Nb4YN5 (space group R-3m) by PBE -> density ρ 7.81 g/cm3, E_coh 7.06 eV/atom, D(E_F) 0.15 per eV per atom
Mg2P3Br (space group C2/c) by r2SCANh -> E_form -0.78 eV/atom
AlLiCs2Sb2 (space group Ibam) by r2SCAN+rVV10 -> E_form -0.67 eV/atom
Pt2CoCr (space group P4/mmm) by r²SCAN -> magnetic moment 0.30 μB/atom
Cu2OsZr2Ca (space group P-3m1) by r²SCAN -> density ρ 7.86 g/cm3, energy above the convex hull of competing phases 130 meV atom⁻¹, E_coh 5.07 eV/atom, D(E_F) 0.57 per eV per atom
Ga5Rh4Ru (space group C2/m) by r²SCAN -> magnetic moment 0.00 μB/atom
SnRu2Fe2Ti2Sb (space group R-3m), double counting: fixed, kelvin: 600 by PBEsol+DMFT at 600 K with a fixed double counting -> spectral weight on magnetic ions normalised to the total at the poorer edge of the DMFT energy gap, assigned 0 if there is no gap or a broad band sets it 0.0 %
RbSbF6 (space group Fm-3m) by HSE06 -> calculated min. direct gap 8.10 eV, density ρ 2.54 g/cm3
SnNaN (space group P63mc) by HSE06 -> calculated energy band gap 1.74 eV
Be2Ni2Hf (space group I4/mmm) by r²SCAN -> magnetic moment 0.00 μB/atom
Ni4Li11Te3O19 (space group P1) by r2SCAN+U (remark: the magnetic order is undecided) -> site magnetic moment (max.) 1.68 μ_B, magnetization 0.00 T, E(lowest non-FM order) − E(FM) -2 meV per magnetic atom
CoSbOF5 (space group P2/c), double counting: following, kelvin: 600 by PBEsol+DMFT at 600 K -> spectral weight on magnetic ions normalised to the total at the poorer edge of the DMFT energy gap, assigned 0 if there is no gap or a broad band sets it 3 %, average long-lived magnetic moment of the Co atoms from DMFT 2.9 μ_B
Hg3Li2O3 (space group Cm) by HSE06 -> calculated energy band gap 2.11 eV
Hf2N2S (space group P-3m1) by DD-RSH-CAM with spin-orbit coupling -> calculated lowest direct band-to-band transition energy minus band gap in DD-RSH-CAM 1.23 eV
Co2CsCl5 (space group Cmmm) by r2SCAN+U+rVV10 -> V/N 22.9 A^3/atom
ordered Ba0.5Sr0.5TiO3 (space group R3m) by r²SCAN -> E_form -3.42 eV/atom
AlBaLiSb2 (space group I-4m2) by r2SCAN+rVV10 -> density ρ 4.97 g/cm3, E_coh 3.47 eV/atom
SnIn5Ni2 (space group Amm2) by r²SCAN -> magnetic moment 0.00 μB/atom
nickel(II) niobate (space group P42/mnm) by r²SCAN -> density ρ 5.58 g/cm3, E_coh 6.36 eV/atom
carborundum (space group P42/mnm) by PBE -> V/N 10.9 A^3/atom [measured: SiC (R3m): volume 10.35 Å³/atom (diffraction)]
MgIr3 (space group P63/mmc) by PBE -> density ρ 16.82 g/cm3, E_coh 5.92 eV/atom, D(E_F) 1.65 per eV per atom
Cu4ZnFeGe2S8 (space group Amm2) by r²SCAN -> density ρ 4.37 g/cm3, energy above the convex hull of competing phases 2 meV atom⁻¹, E_coh 3.84 eV/atom
zinc dihydroxide (space group Pmn21) by r²SCAN -> magnetic moment 0.00 μB/atom
Bi2Ca2Ba (space group P-3m1) by r2SCANh -> V/N 40.8 A^3/atom